First-principles data

At the LAK level, InNbO4 in P2/c shows an atomic volume of 12.4 Å³/atom. When InNbO4 (P2/c) is measured, the volume is 11.96 Å³/atom (diffraction).
At the LAK level, orthorhombic SrBi2Nb2O9 in Cmc2_1, no. 36 shows an atomic volume of 14.4 Å³/atom. In the lab, it shows a volume of 13.53 Å³/atom (diffraction).
According to B3LYP, laurite (RuS2) has an atomic volume of 15.5 Å³/atom. As measured, it has a volume of 14.72 Å³/atom (diffraction).
At the r2SCANh level, hexagonal NbB2 shows an atomic volume of 9.2 Å³/atom.
According to rev-vdW-DF2, L21 Mn2VAl has an atomic volume of 12.0 Å³/atom.
According to PBE+U, orthorhombic Na3VB6O13 in P2_12_12_1, no. 19 (remark: it relaxed far from the starting structure) has an atomic volume of 11.3 Å³/atom. In experiments on it, the volume is 10.77 Å³/atom (273 K, diffraction).
According to HSE06+D3, rhombohedral SnP2S6 in R3, no. 146 has an atomic volume of 21.5 Å³/atom.
According to BEEF-vdW, alpha-As2Te3 in C2/m has an atomic volume of 31.7 Å³/atom. In the lab, it shows a volume of 28.35 Å³/atom (300 K, diffraction).